LiBSe2 (space group Cm) (at 15 GPa) was studied in PBEsol, where its theoretical band gap equals 0.0 eV.

AlScBi2O6 (space group P4/mmm, no. 123) (4 GPa) was studied in PBE0, where its theoretical band gap equals 2.6 eV.

BaCaTi2O6 (space group P4mm) (+3% biaxial strain in the (001) plane) was studied in HSEsol, where its theoretical band gap equals 3.1 eV.

Within HSE06, AgO4I (space group I-42m, no. 121) (under biaxial strain of +0.5% in the (001) plane) is found to have a theoretical band gap of 1.7 eV. As measured, unstrained AgO4I (I41/a) has an optical gap of 1.69 eV (powder, direct, UV-vis diffuse reflectance).

Within HSE06@PBE, a 2D form of SnZrN2Cl2 (biaxial strain ε∥ = -1%) is found to have a theoretical band gap of 2.7 eV.

Ti3Lu4O12 (space group R-3, no. 148) (8 GPa) was studied in HSEsol, where its theoretical band gap equals 4.2 eV.

Zn5HgS4Se2 (space group Cm, no. 8) (under biaxial strain of +1.5% in the (001) plane, other dimensions fixed) was studied in PBE, where its theoretical band gap equals 0.8 eV.

Within mBJ, calcite-type GaBO3 (space group R-3c, no. 167) (under biaxial strain of +3% in the (10-10) plane) is found to have a theoretical band gap of 5.7 eV.

BaCuF2Cl2 (space group R-3m) was studied in PBEsol, where its theoretical band gap equals 0.0 eV.

ZnCa3O4 (space group Imm2, no. 44) was studied in HSE06@PBE, where its theoretical band gap equals 3.7 eV.

Within GW (G0W0 from PBE), CsI (space group Pm-3m, no. 221) (constrained to the CsBr lattice) is found to have a theoretical band gap of 5.7 eV. Measurements on unstrained CsI (Pm-3m) find a band gap of 6.2 eV.

In2O3 (space group P3121, no. 152) (under biaxial strain of -0.5% in the (11-20) plane) was studied in PBE0@PBE, where its theoretical band gap equals 2.2 eV. Experiment gives unstrained In2O3 (Ia-3) a band gap of 2.6 eV (298 K, indirect).

ZnS (space group P63mc, no. 186) (input structure: variant 1 in space group P63mc) was studied in HSE06@PBE, where its theoretical band gap equals 3.3 eV. Experimentally, ZnS (phase not stated) has a band gap of 3.66 eV (direct, bulk).

Within r2SCAN+D3(BJ), WTaS2Se2 (space group P-6m2, no. 187) is found to have a theoretical band gap of 0.0 eV.

A 2D form of ZrS2 (biaxial strain ε∥ = -1.5%) was studied in GLLB-SC, where its theoretical band gap equals 2.2 eV.

Within vdW-DF-cx, In5Sb2As3 (space group C2, no. 5) is found to have a theoretical band gap of 0.0 eV. When InAs0.6Sb0.4 (random alloy without CuPt ordering, F-43m) is measured, the band gap is 0.12 eV (film, 13 K, photoluminescence).

Within HSE06, MnMgF4 (space group Cmmm, no. 65) (constrained to the MgCoF4 lattice) is found to have a theoretical band gap of 5.0 eV.

NiPd2MoGe2 (space group P-4m2, no. 115) was studied in PBE, where its theoretical band gap equals 0.0 eV.

Within LDA, VMoS3Se (space group P3m1, no. 156) (under biaxial strain of -3.6% in the (0001) plane, other dimensions fixed) is found to have a theoretical band gap of 0.0 eV.

CrScH2 (space group Pmmm, no. 47) was studied in LDA, where its theoretical band gap equals 0.0 eV.

Ni2PdMn (space group I4/mmm, no. 139) was studied in WC, where its theoretical band gap equals 0.0 eV.

graphane (CH) (space group P-3m1, no. 164) was studied in HSE06@PBE, where its theoretical band gap equals 4.9 eV.

Within GW (G0W0 from PBE), TaLuN2F2 (space group P-4m2, no. 115) (remark: doubtful) is found to have a theoretical band gap of 3.5 eV.

ferroelectric orthorhombic HfO2 (+0.5% [100] uniaxial strain) was studied in HSE06@PBE, where its theoretical band gap equals 6.2 eV. When unstrained HfO2 (phase not stated) is measured, the band gap is 5.65 eV (300 K).

ZrSiO4 (space group P2) was studied in HSEsol, where its theoretical band gap equals 6.5 eV. In the lab, ZrSiO4 (phase not stated) shows a band gap of 6.5 eV (approximate).

Ca2CdSnCl8 (space group P4mm) (at 4.5 GPa) was studied in PBE+D3(BJ), where its theoretical band gap equals 1.6 eV.

SnSiO4 (space group Pc, no. 7) (under biaxial strain of +2% in the (001) plane, other dimensions fixed) was studied in HSE06@PBE, where its theoretical band gap equals 4.2 eV.

Within AM05, Pb4SSe2Te (space group R3m, no. 160) (under biaxial strain of +1% in the (0001) plane) is found to have a theoretical band gap of 0.5 eV.

Pb3Sn5O8 (space group P4mm, no. 99) was studied in HSE06, where its theoretical band gap equals 0.4 eV.

Within r2SCAN, AlW6SiC4 (space group P-6m2, no. 187) (+2% [1-100] uniaxial strain) is found to have a theoretical band gap of 0.0 eV.

Within PBE0@PBE, GeSi2N4 (space group P21/m, no. 11) (under biaxial strain of +0.5% in the (100) plane) is found to have a theoretical band gap of 5.6 eV.

Within WC, WNb3S7Se (space group P3m1) (at 6 GPa) is found to have a theoretical band gap of 0.0 eV.